DFT results

Within rev-vdW-DF2, GePTe3 in P21/m is found to have a mean atomic volume of 26.8 Å3/atom. In₃CuP₂S₂ in P-4m2, No. 115 was studied in SOGGA11, where its mean atomic volume equals 23.9 Å3/atom. Within DFT (PBEsol), RuBa₃N₃ in P6₃/m, No. 176 is found to have a mean atomic volume of 22.1 Å3/atom. Within DFT (r2SCAN), Pt₃Rb₂S₄ in Fmmm, No. 69 is found to have a mean atomic volume of 25.4 Å3/atom. In the lab, Pt3Rb2S4 (Fmmm) shows a volume of 25.59 Å³/atom (diffraction).